Simulation summary

CsCl-type CoSi (space group Pm-3m), -4.5% biaxial strain in the (001) plane, other dimensions held | r2SCAN+rVV10 | net moment 0.33 μB per atom
La3NbO7 (space group Cmcm, No. 63) | DFT-PBEsol | volume 14.6 Å³ per atom [measured: volume 15.01 Å³/atom (diffraction)]
W3S2Se2Te2 (space group P3m1, No. 156), under an applied pressure of 1.5 GPa | r2SCAN+D3(BJ) | hole mass (harmonic mean over directions) 0.885 m_e
V3Ga (space group P6_3/mmc, No. 194) | DFT-HSE06 | energy of formation -0.18 eV per atom
Y3CoZn2 (space group P4/mmm, No. 123) | MACE-MPA-0 (machine-learned potential) | elastic constant C44 33.82 GPa | Poisson's ratio (Hill average) 0.283 | longitudinal speed of sound in a polycrystal 4.407 km/s | transverse speed of sound in a polycrystal 2.425 km/s | elastic Debye temperature 289.3 K
Nb3Cr (space group Immm, No. 71) | DFT-r2SCAN | energy of formation 0.14 eV per atom
AlB6As7 (space group R3, No. 146) | DFT-HSE06 | energy of formation -0.10 eV per atom
Li2NiBr5 (space group Cm, No. 8) | r2SCANh | largest spin moment on one atom 0.940 μB
CoPd (space group Pmma, No. 51), (001) in-plane biaxial strain of -1.5% | DFT-PBEsol (remark: doubtful) | magnetocrystalline anisotropy (positive for an easy axis) 0.026 meV/atom | magnetocrystalline anisotropy per volume (positive for an easy axis) 0.328 MJ/m³
Pb5Bi2O2 (space group P4/mmm, No. 123), using the Ba5Bi2O2 cell parameters | DFT-r2SCAN | theoretical band gap 0.00 eV
Pt5Li (space group P4/mmm, No. 123) | DFT-r2SCAN | density of states within about 0.2 eV of the Fermi level 1.273 states/eV per atom | shear modulus (Hill average) 56.99 GPa | Young's modulus (Hill average) 150.2 GPa | elastic constant C11 327.6 GPa | elastic constant C12 95.31 GPa | elastic constant C13 108.4 GPa
Ba2PdNiSb2 (space group P-6m2), +2.4% biaxial strain in the (0001) plane | HISS (remark: doubtful) | volume 30.1 Å³ per atom
Mg2Hf2Mn (space group I4/mmm) | DFT-r2SCAN | density 7.773 g/cm³ | mean distance to the nearest neighbour 2.850 Å | lattice constant a 3.109 Å | lattice constant c 20.35 Å | mean distance from the Mn site to its 12 nearest neighbours 2.821 Å
TaIr (space group Cmcm, No. 63) | DFT-PBEsol | density of states within about 0.2 eV of the Fermi level 0.598 states/eV per atom | mean Fermi velocity 4.033 10⁵ m/s | shear modulus (Hill average) 95.80 GPa | Young's modulus (Hill average) 258.1 GPa | Poisson's ratio (Hill average) 0.347 | longitudinal speed of sound in a polycrystal 4.616 km/s
W4RuRhAl6 (space group P-3m1) | MVS | density of states within about 0.4 eV of the Fermi level 0.410 states/eV per atom
WPd2Ag (space group P4/mmm, No. 123), under an applied pressure of 16 GPa | AM05 | theoretical band gap 0.00 eV